Computed values

compound & symmetry & system & method & remark & result & experimental value \\
\hline
YNbGe & P4/nmm & - & DFT (r2SCAN) & - & density of states within about 0.2 eV of the Fermi level 1.015 states/eV per atom; Drude plasma energy (mean over directions) 3.285 eV; Drude plasma energy (in the basal plane) 3.374 eV; Drude plasma energy (along c) 3.100 eV; resistivity times mean free path, ρλ (mean over directions) 12.12 10⁻¹⁶ Ω m²; resistivity times mean free path, ρλ (in the basal plane) 12.37 10⁻¹⁶ Ω m² & - \\
Mg₃Zn₂Te₅ & I4̄m2, #119 & - & HSE12s & - & computed band gap 2.7 eV & - \\
Rh₄Ni & I4/m, #87 & at 10 gigapascals & DFT (r2SCAN) & without LO-TO splitting & highest zone-center phonon 252 cm-1 & - \\
ScIn₂GaN₄ & C2/m, #12 & (010) in-plane biaxial strain of -1.5% & DFT (PBEsol) & - & lowest optical phonon at the zone centre (negative if imaginary) 119.1 cm⁻¹; mean electronic relative permittivity 9.692; long-wavelength refractive index (mean over directions) 3.113 & - \\
MgHg₂ZnTe₄ & R3m, #160 & - & MACE-MPA-0 (machine-learned potential) & - & shear modulus (Hill average) 14.57 GPa; Young's modulus (Hill average) 38.46 GPa; elastic constant C11 58.72 GPa; elastic constant C12 26.34 GPa; elastic constant C13 20.84 GPa; elastic constant C33 66.61 GPa & - \\
Cu₃AuN & Pm3̄m, #221 & - & r2SCAN+SOC & - & computed band gap 0.0 eV & - \\
TiHfZn4 & F-43m & on the lattice of TiNbZn4 & DFT (LDA) & doubtful: differences from other cells or methods may come from unequal k-meshes, smearings or other settings & largest spin moment on one atom 0.671 μB & - \\
MgYGaSn & Pmmm, #47 & - & DFT (LDA) & - & density of states within about 0.2 eV of the Fermi level 0.418 states/eV per atom; mean Fermi velocity 6.747 10⁵ m/s & - \\
ScAlNAs & R3m, #160 & - & DFT (r2SCAN) & without LO-TO splitting & highest zone-center phonon 690 cm-1 & - \\
Mg₂SiSe₄ & I4̄2m, #121 & - & DFT (PBEsol) & - & formation energy -0.9 eV/atom & - \\
MgPd₂Ga & P4/mmm, #123 & - & hybrid DFT (HSE06) & without LO-TO splitting & highest zone-center phonon 279 cm-1 & - \\
Ti₂Rh & I4/mmm, #139 & -2% uniaxial strain parallel to [001] & mBEEF & - & density of states within about 0.2 eV of the Fermi level 0.433 states/eV per atom; mean Fermi velocity 4.187 10⁵ m/s; energy relative to the unstrained cell 4.702 meV/atom; uniaxial stress, positive in tension -4.280 GPa & - \\
Fe₂GaC & C2/m, #12 & - & hybrid DFT (HSE06) & not the ground state & computed band gap 0.0 eV & - \\
B6P2AsSb3 & P3m1 & -2.4% biaxial strain in the (10-10) plane & PET-MAD-S 1.6 (machine-learned potential) & - & energy relative to the unstrained cell 18.43 meV/atom; mean in-plane stress, positive in tension -8.517 GPa & - \\
Mo₂N & P3̄1m, #162 & - & DFT (r2SCAN) & without LO-TO splitting & highest zone-center phonon 608 cm-1 & - \\
TaB & Cmcm, #63 & +0.75% uniaxial strain parallel to [001] & DFT (r2SCAN) & without LO-TO splitting & highest zone-center phonon 591 cm-1 & - \\
Ga₄AsP₂Sb & I4̄, #82 & - & BEEF-vdW & - & formation energy -0.3 eV/atom & - \\
Ti3Mo2WB6 & C2 & - & DFT (r2SCAN) & - & density of states within about 0.4 eV of the Fermi level 0.216 states/eV per atom & - \\
Zn6S5Se & C2/m & - & PET-MAD-S 1.6 (machine-learned potential) & without LO-TO splitting & highest zone-center phonon 303 cm-1 & - \\
HfTa₃CN₃ & Pm3̄m, #221 & - & PET-OMAD-S (machine-learned potential) & - & volume 11 Å³/atom & - \\
BaMgYWO6 & Cm & - & MACE-MPA-0 (machine-learned potential) & - & lowest optical phonon at the zone centre (negative if imaginary) 100.7 cm⁻¹ & - \\
PdNiSn₄ & P4/mmm, #123 & at 2 gigapascals & r2SCAN+rVV10 & - & computed band gap 0.0 eV & - \\
SrAl2O4 & Pnma & on the lattice of CaAl2O4 & hybrid DFT (HSE06) & - & computed smallest direct gap 6.330 eV & unstrained SrAl2O4 (P21): optical gap = 6.5 eV (onset of fundamental absorption in VUV spectra) \\
HfCu₃S₄ & I4̄2m, #121 & - & r2SCAN+SOC & doubtful: it includes the strain energy of another functional's geometry & formation energy -0.8 eV/atom & - \\